{"formula": "ScHO2", "sg": "Cmc21", "case": "at 6 GPa", "xc": "r²SCAN+rVV10", "volume [Å³ per atom]": 9.8}
{"formula": "ordered LiTa0.5Nb0.5O3", "sg": "R3", "xc": "MACE-MPA-0 (machine-learned potential)", "volume [Å³ per atom]": 11.0}
{"formula": "beta-titanium", "xc": "DFT (PBE)", "volume [Å³ per atom]": 17.3, "experiment": "volume 17.68 Å³/atom (298 K, diffraction)"}
{"formula": "In3SbS3", "sg": "R3c", "xc": "PET-OMAD-S (machine-learned potential)", "volume [Å³ per atom]": 24.5}
{"formula": "ordered Sn0.5Ge0.5S0.5Se1.5", "sg": "P3m1", "case": "-1% uniaxial strain along [1-100]", "xc": "revPBE+D3(BJ)", "remark": "doubtful: it relaxed to a cell whose proportions differ from the given one's by over 8%", "volume [Å³ per atom]": 22.5}
{"formula": "V2MnCoO7", "sg": "C2", "case": "+3% uniaxial strain along [010]", "xc": "DFT (PBEsol)", "volume [Å³ per atom]": 11.9}
{"formula": "ordered Ga0.5Al0.5Sb", "sg": "Cm", "xc": "MACE-MPA-0 (machine-learned potential)", "volume [Å³ per atom]": 29.8}
{"formula": "CoPtPdNi", "sg": "P4mm", "xc": "EAM (force field)", "volume [Å³ per atom]": 12.9}